First-principles data

At the LDA level, an isolated sheet of NbW₂S₆ shows a cell parameter a of 3.187 Å, a b of 16.58 Å, a mean distance to the closest neighbouring atom of 2.387 Å, a distance between the outermost atomic planes of 3.109 Å, a minimum first-shell coordination distance d_min of Nb of 2.418 Å and a distance from Nb to its farthest first-shell neighbor of 2.447 Å. According to LDA, TaNbO₅ in Pm, monoclinic (uniaxial strain ∥ [001]: +1%) has a cell parameter a of 3.789 Å, a cell length c of 6.779 Å, a density ρ of 6.299 g/cm^3, a distance from O to its farthest first-shell neighbor of 2.230 Å and an avg. transverse strain ε_T of -0.397 %. According to GGA-PBEsol, TaNbW₂Mo₂ in Amm2, orthorhombic (+1.6% (100) biaxial strain) has a cell parameter a of 3.139 Å, a b of 4.593 Å, a cell length c of 13.68 Å, a density ρ of 14.04 g/cm^3, a mean distance to the closest neighbouring atom of 2.729 Å and a minimum first-shell coordination distance d_min of Mo of 2.703 Å. At the GGA-PBEsol level, an isolated sheet of W₂S₃Se (uniaxial ε = +1% along the shortest lattice translation) shows a cell parameter a of 3.209 Å, a b of 5.486 Å, a mean distance to the closest neighbouring atom of 2.416 Å, a distance between the outermost atomic planes of 3.282 Å, a minimum first-shell coordination distance d_min of W of 2.389 Å and a distance from W to its farthest first-shell neighbor of 2.527 Å. At the PBE+D3(BJ) level, In₄Te₂SeS in P3m1, trigonal shows a cell parameter a of 4.132 Å, a cell length c of 16.83 Å, a density ρ of 5.509 g/cm^3, a mean distance to the closest neighbouring atom of 2.717 Å, a minimum first-shell coordination distance d_min of Se of 2.678 Å and a distance from Se to its farthest first-shell neighbor of 2.678 Å. At the GGA-PBEsol level, TlRbAu₂O₄ in Amm2, orthorhombic (remark: doubtful) shows a cell parameter a of 6.038 Å and a b of 4.456 Å. At the GGA-PBEsol level, AgScF₄ in P4/mmm, tetragonal (at 16 gigapascals) shows a cell parameter a of 3.744 Å, a cell length c of 6.040 Å, a density ρ of 4.488 g/cm^3, a mean distance to the closest neighbouring atom of 2.058 Å, a minimum first-shell coordination distance d_min of F of 1.872 Å and a distance from F to its farthest first-shell neighbor of 1.934 Å. Experimentally, Ta3AlC2 (P63/mmc) has a = 3.09, c = 19.16 Å and a density of 12.2 g/cm³ (theoretical density from lattice parameters). At the GGA-PBE level, Ta₃AlC₂ MAX phase shows a cell parameter a of 3.101 Å, a cell length c of 19.26 Å, a density ρ of 12.30 g/cm^3 and a mean distance to the closest neighbouring atom of 2.309 Å. At the r²SCAN level, InAl3N4 in Cm (+1.5% uniaxial strain along [010]) shows a cell parameter a of 11.73 Å, a b of 3.250 Å, a cell length c of 5.548 Å, a density ρ of 4.469 g/cm^3, a mean distance to the closest neighbouring atom of 1.921 Å and a minimum first-shell coordination distance d_min of N of 1.855 Å. According to GGA-PBE, Ge₃Si₅ in C2/c, monoclinic has a cell parameter a of 7.885 Å, a b of 11.15 Å, a cell length c of 8.818 Å, a density ρ of 3.432 g/cm^3, a mean distance to the closest neighbouring atom of 2.390 Å and an angle β between the conventional lattice vectors a and c of 116.6 degrees. In the lab, TiNBr (Pmmn) shows a = 3.927, b = 3.349, c = 8.332 Å (on the paper's own axes). At the PBE+D3(BJ) level, α-TiNBr in Pmmn (-4.5% uniaxial strain along [001]) shows a cell parameter a of 3.356 Å, a b of 3.942 Å, a cell length c of 7.893 Å, a density ρ of 4.510 g/cm^3, a mean distance to the closest neighbouring atom of 2.198 Å and a minimum first-shell coordination distance d_min of N of 2.004 Å. At the GGA-PBE level, Fe8Co7Ni in P4/mmm (-1% biaxial strain in the (001) plane) shows a cell parameter a of 2.819 Å, a cell length c of 23.03 Å, a density ρ of 8.328 g/cm^3, a mean distance to the closest neighbouring atom of 2.456 Å, a minimum first-shell coordination distance d_min of Co of 2.449 Å and a distance from Co to its farthest first-shell neighbor of 2.459 Å. Experiment gives unstrained TiO2 (rutile, P42/mnm) a = 4.594, c = 2.959 Å and a density of 4.25 g/cm³. At the GGA-PBE level, rutile TiO2 in P42/mnm (+1.2% biaxial strain in the (110) plane) shows a cell parameter a of 4.664 Å, a cell length c of 3.001 Å, a density ρ of 4.064 g/cm^3, a mean distance to the closest neighbouring atom of 1.972 Å, a minimum first-shell coordination distance d_min of Ti of 1.965 Å and a distance from Ti to its farthest first-shell neighbor of 2.034 Å. At the GGA-PBEsol level, ScInGa₂O₆ in P3̄m1, trigonal (-2% (0001) biaxial strain) shows a cell parameter a of 3.244 Å, a cell length c of 12.12 Å, a density ρ of 5.940 g/cm^3, a mean distance to the closest neighbouring atom of 1.970 Å, a minimum first-shell coordination distance d_min of O of 1.873 Å and a distance from O to its farthest first-shell neighbor of 2.173 Å. According to r²SCAN, CaH2GeO4 in I-42d (at 9 GPa) has a cell parameter a of 6.939 Å, a cell length c of 6.293 Å, a density ρ of 3.917 g/cm^3, a mean distance to the closest neighbouring atom of 1.408 Å and a relative change in volume ΔV/V_0 of -7.327 %. Experimentally, SmMn2Si2 (I4/mmm) has a = 3.973, c = 10.503 Å (tetragonal ThCr2Si2-type, 300 K, powder XRD). According to GGA-PBEsol, SmMn₂Si₂ in I4/mmm, tetragonal has a cell parameter a of 3.878 Å, a cell length c of 10.40 Å, a density ρ of 6.719 g/cm^3, a mean distance to the closest neighbouring atom of 2.479 Å, a minimum first-shell coordination distance d_min of Mn of 2.342 Å and a distance from Mn to its farthest first-shell neighbor of 2.342 Å.